{"compound": "Be2Zn3S4Se", "space_group": "R3m", "method": "r²SCAN", "remark": "without LO-TO splitting", "highest zone-center phonon [cm⁻¹]": 625}
{"compound": "ThRh2", "space_group": "Fd-3m", "method": "SevenNet-0 (machine-learned potential)", "bulk modulus [GPa]": 159}
{"compound": "1T-PtSe₂", "space_group": "P-3m1", "method": "optB88-vdW", "remark": "doubtful: it relaxed to a cell whose proportions differ from the given one's by over 8%", "lowest optical phonon at the zone centre (negative if imaginary) [cm⁻¹]": 162.2}
{"compound": "orthorhombic Ga₂AlAs₂Sb", "space_group": "Imm2", "system": "-1.5% strain applied along the [100] axis", "method": "HSE06@PBE", "computed smallest direct gap [eV]": 1.054}
{"compound": "cubic Na₃NbSe₄", "space_group": "I-43m", "method": "GGA-PBE", "hole mass (harmonic mean over directions) [m_e]": 0.671, "elastic constant C11 [GPa]": 35.72, "elastic constant C12 [GPa]": 12.02, "elastic constant C44 [GPa]": -0.20}
{"compound": "Sc3AlN4", "space_group": "Cmmm", "method": "RPBE", "volume [Å³ per atom]": 11}
{"compound": "monoclinic Mg₁₇La₂Mn₄", "space_group": "Cm", "method": "GGA-PBE", "volume [Å³ per atom]": 23}
{"compound": "tetragonal GaAl₂PAs₂", "space_group": "I-4m2", "system": "(001) biaxial strain, ε = +2%", "method": "GGA-PBE", "remark": "doubtful", "mean electronic relative permittivity": 10.56, "long-wavelength refractive index (mean over directions)": 3.249}
{"compound": "hexagonal AgIn", "space_group": "P-6m2", "system": "(11-20) biaxial strain, ε = +1%", "method": "MACE-MPA-0 (machine-learned potential)", "energy relative to the unstrained cell [meV/atom]": 0.791, "mean in-plane stress, positive in tension [GPa]": 0.588}
{"compound": "MgGa2GeN4", "space_group": "I-4", "system": "+1.5% biaxial strain in the (001) plane, other dimensions held", "method": "PET-OMat-S (machine-learned potential)", "lowest optical phonon at the zone centre (negative if imaginary) [cm⁻¹]": 195.6}
{"compound": "monoclinic GaAlO₃", "space_group": "Cm", "system": "(100)-plane biaxial strain: +1.5%, cell clamped out of plane", "method": "GGA-PBEsol", "mean distance to the nearest neighbour [Å]": 1.842, "shortest distance from O to its first shell of neighbours [Å]": 1.794, "longest distance from O to its first shell of neighbours [Å]": 2.080}
{"compound": "tetragonal La₂CuIn", "space_group": "P4/mmm", "system": "constrained to the La₂CuAl lattice", "method": "GGA-PBE", "density of states within about 0.2 eV of the Fermi level [states/eV per atom]": 1.117, "mean Fermi velocity [10⁵ m/s]": 2.664}
{"compound": "rhombohedral MgCdSnGeO₆", "space_group": "R3", "system": "(0001)-plane biaxial strain: +3%, cell clamped out of plane", "method": "optB88-vdW", "hole mass (harmonic mean over directions) [m_e]": 2.208}
{"compound": "orthorhombic HfZrS₄", "space_group": "Cmmm", "method": "HSE06@PBE", "computed smallest direct gap [eV]": 1.252}
{"compound": "orthorhombic In₂GaAlP₄", "space_group": "Pmm2", "method": "GGA-PBEsol", "remark": "without LO-TO splitting", "highest zone-center phonon [cm⁻¹]": 412}
{"compound": "tetragonal Rb₂Sn₂H₅Br", "space_group": "P4/mmm", "system": "at a pressure of 4 GPa", "method": "rSCAN", "remark": "doubtful", "density of states within about 0.2 eV of the Fermi level [states/eV per atom]": 0.070}
{"compound": "LaRh3Ga2", "space_group": "P6/mmm", "system": "+2% biaxial strain in the (0001) plane, other dimensions held", "method": "GGA-PBEsol", "remark": "doubtful", "energy relative to the unstrained cell [meV/atom]": 12.46}
{"compound": "W2NbCN2", "space_group": "Pm", "method": "r²SCAN", "density of states within about 0.2 eV of the Fermi level [states/eV per atom]": 0.319}
{"compound": "rhombohedral PbCdSSe", "space_group": "R3m", "system": "at a pressure of 4 GPa", "method": "GGA-PBEsol", "remark": "without LO-TO splitting", "highest zone-center phonon [cm⁻¹]": 220}
{"compound": "orthorhombic Mg₃HgSTe₃", "space_group": "Pmm2", "system": "-1% strain applied along the [100] axis", "method": "GGA-PBEsol", "volume [Å³ per atom]": 31}
{"compound": "fluorite-type PbF₂", "system": "(111) biaxial strain, ε = -1.5%", "expt.": "unstrained PbF2 (Fm-3m): volume = 18.02 Å³/atom (diffraction)", "method": "GGA-PBEsol", "volume [Å³ per atom]": 17}
{"compound": "C15 ScAl2", "space_group": "Fd-3m", "system": "+1.5% uniaxial strain along [111]", "expt.": "unstrained ScAl2 (C15 (Cu2Mg type), Fd-3m): band gap = 0 eV (a metal, no gap)", "method": "GGA-PBE", "computed band gap [eV]": 0.0}
{"compound": "spinel ZnIn₂O₄", "system": "(001)-plane biaxial strain: +1%, cell clamped out of plane", "method": "HSE06@PBE", "computed smallest direct gap [eV]": 2.534}
{"compound": "RuMn3O8", "space_group": "Pm", "system": "-0.8% uniaxial strain along [100]", "method": "GGA-PBEsol", "remark": "not the ground state; doubtful", "magnetic moment [μB per atom]": 0.6}